First-principles data

Crystal  Space group  Case  Theory  Remark  Result  measured
AgCuBr<sub>2</sub>Cl<sub>2</sub>  C2  -  r²SCAN+D3(BJ)  not the ground state; doubtful  average volume per atom 25 Å³/atom  -
Ni<sub>2</sub>RhZr<sub>3</sub>  P4/mmm  -  SevenNet-l3i5 (machine-learned potential)  -  lowest Γ-point phonon frequency excluding acoustic modes (imaginary reported as negative) 50.98 cm^-1  -
D022 Ni<sub>3</sub>V  -  -  DFT-PBEsol  -  ρ(300 K) 14 μΩ·cm  -
InNbO<sub>2</sub>  R-3m  -  DFT-PBEsol  -  lowest Γ-point phonon frequency excluding acoustic modes (imaginary reported as negative) 43.42 cm^-1  -
Nb2GeC MAX phase  P63/mmc  -  rVV10  -  ΔH<sub>f</sub> -0.5 eV per atom  -
NbIrPb  F-43m  -  DFT-r2SCAN  without LO-TO splitting  highest Γ-point phonon frequency 180 cm^-1  -
rutile WO<sub>2</sub>  P4<sub>2</sub>/mnm  under biaxial strain of +1% in the (100) plane  TM  -  density of states within about 0.2 eV of the Fermi energy 0.268 states/eV per atom; strain energy per atom 2.236 meV per atom; direction-averaged in-plane stress σ<sub>ip</sub> (positive for tension) 3.402 GPa  -
C40 CrSi2  P6222  -3% biaxial strain in the (0001) plane, other dimensions held  DFT-PBEsol  -  lowest Γ-point phonon frequency excluding acoustic modes (imaginary reported as negative) 212.7 cm^-1  -
InSb3STeSe4  Cm  -  HSE06+D3(BJ)  doubtful: it includes the strain energy of another functional's geometry  mixing energy relative to InSb<sub>3</sub>STe<sub>5</sub> and InSb<sub>3</sub>SSe<sub>5</sub> in the Cm structure 2.520 meV per atom  -
Ta<sub>2</sub>BaO<sub>6</sub>  C2/m  -  SevenNet-l3i5 (machine-learned potential)  -  lowest Γ-point phonon frequency excluding acoustic modes (imaginary reported as negative) 75.08 cm^-1  -
CuSrSeF  P4/nmm  uniaxial strain ε = -2% along [110]  DFT-HSE06  -  lattice parameter a 4.045 Å; cell parameter along the c axis 8.959 Å; crystal density 5.646 g/cm^3; mean nearest-neighbor separation 2.502 Å; minimum first-shell coordination distance d<sub>min</sub> of F 2.477 Å; longest F–X distance (X = first-shell neighbor) 2.477 Å  unstrained CuSrSeF (P4/nmm): a = 4.063, c = 8.842 Å (diffraction)
Sn<sub>2</sub>Rh  Fm-3m  -  DFT-HSE06  -  ΔH<sub>f</sub> -0.5 eV per atom  -